Computed values

CrB-type calcium monosilicide (001) surface [Cmcm], 9.7 Å thick film / r2SCAN+D3(BJ) / work function φ 3.5 eV
CaMg (11-20) surface [R-3m], 14.8 Å thick film / AM05 / surface energy γ 0.7 J m⁻²
NiPS3 [C2/m], neutral C interstitial, 30-atom cell, from the pure elements / PET-OMat-S (machine-learned potential) (remark: doubtful: it includes the strain energy of another functional's geometry) / defect formation energy 2.6 eV
FeB-type TiSi [Pnma], (001) surface, 7.5 Å film / WC / work function φ 4.1 eV
WMo [Cmmm], (100) surface, 6.3 Å film / DFT-PBE (remark: doubtful: it includes the strain energy of another functional's geometry) / surface energy γ 3.6 J m⁻²
RuNiAl3 [I4mm], neutral antisite Ru on the Ni sublattice, supercell size: 25 atoms / DFT-PBE / average outward movement of the atoms coordinating the defect site 0.002 angstrom / largest atomic shift in the host crystal 0.058 angstrom
ScIn2GaAl2N6 [Cm] / rSCAN / calculated energy band gap 2.0 eV
β-Sn3N4 [P63/m], (0001) surface, 8.6 Å film / r2SCAN+rVV10 (remark: doubtful: it includes the strain energy of another functional's geometry) / surface energy γ 2.0 J m⁻²
Sr2TiSnO6 (100) surface [I4/m], 8.3 Å thick film / DFT (LDA) / valence band maximum below the vacuum level 6.5 eV
ThMn2Ge2 (100) surface [I4/mmm], 6.0 Å thick film / DFT-PBEsol / electronic DOS in a window of about ±0.2 eV centered on the Fermi energy 0.965 states/eV per atom / spin polarisation in the vicinity of the Fermi level -13.19 % / highest spin moment of any atom 2.578 Bohr magnetons
hexagonal gallium(II) sulfide, sheet, 1 ML / rev-vdW-DF2 / valence band maximum below the vacuum level 6.5 eV; vs experiment: GaS (P63/mmc): ionisation energy = 6.5 eV (ultraviolet photoemission in ultrahigh vacuum)
PtPdSi2 [Pmn21], (100) surface, 8.8 Å film / rev-vdW-DF2 / work function φ 5.0 eV
thorium monosulfide (110) surface [Fm-3m], 6.0 Å thick film / DFT-r2SCAN / work function φ 3.0 eV; vs experiment: ThS (Fm-3m): work function = 3.4 eV (Richardson value, A = 100 A/cm2K2, thermionic emission)
RuIr2NiAl4 [R-3m] / DFT-PBEsol / formation energy from the elements -0.8 eV per atom
NbWSi4 (010) surface [P21/m], 9.1 Å thick film / MACE-MPA-0 (machine-learned potential) / surface energy γ 1.9 J m⁻²
SnGe2 [P3m1], (11-20) surface, 4.2 Å film, hydrogen-capped / DFT-PBEsol / CBM depth below vacuum 3.3 eV